In experiments on Tm2O2S (P-3m1), the density is 8.59 g/cm³ (X-ray). r2SCAN+rVV10 predicts that thulium oxysulfide (#164) has a ρ of 8.66 g/cm^3.
r2SCAN+rVV10 gives HfWSe4Cl2 (#5) a volume of 23.7 A^3/atom.
HSE predicts that Ir5PtIn3GeS4 (#3) has a volume of 17.8 A^3/atom.
HSE06+D3 gives Mg7Ga8SnSe12S8 (Pm) (no spin) an E_form of -1.06 eV/atom.
G0W0 from r2SCAN predicts that GaBH4 (#216) has a one-shot GW band gap of 5.39 eV.
In the lab, HgGa2S4 (I-4) shows a volume of 22.21 Å³/atom (diffraction). r²SCAN predicts that defect chalcopyrite mercury thiogallate has a volume of 22.9 A^3/atom.
the study of doping limits (r2SCAN, against HSE06's band edges) predicts that zirconium diselenide (#194) has a p-type doping limit relative to the valence band maximum of 0.22 eV and an n-type Fermi-level limit below EC of -0.90 eV.
r2SCAN+rVV10 gives Pr3RhTe4 (#122) an E_form of -1.56 eV/atom.
r2SCAN+rVV10 gives a (10-10)-oriented cinnabar-type mercury telluride surface a surface energy γ of 0.29 J m-2.
r²SCAN predicts that a (100)-oriented Ti5Si4 surface (#92) has an E_vac − EF of 4.21 eV.
r²SCAN gives a (01-12)-oriented MgAl2Ge2 surface (#164) a surface energy γ of 0.71 J m-2.
r2SCAN+rVV10 gives Na3Pr2YO6 (#12) a vertical energy gap from the conduction band edge to the next band up of 0.86 eV, a minimum splitting between the top two valence bands near the VBM of 0.00 eV, a minimum eigenvalue of the hole effective-mass tensor of 3.54 m_0, a highest hole effective mass in any crystal direction of 6.40 m_0, an abs(Ev↑ − Ev↓) of 0.00 eV and a separation ΔE between the top valence band and the next lower band at the hole band edge of 0.13 eV.
r2SCAN+U gives columbite nickel niobate a ρ of 5.61 g/cm^3 and an energy relative to competing phases of -41 meV atom⁻¹.
r²SCAN gives a (102)-oriented TlGa2AlAs4 surface (#82) a surface energy γ of 0.64 J m-2.
HSE predicts that Be4B6O13 (#143) has a calculated bandgap of 7.82 eV.
r2SCAN+D3 predicts that K3O (#193) has a rigidity modulus of 2 GPa and an elastic modulus (E) of 5 GPa.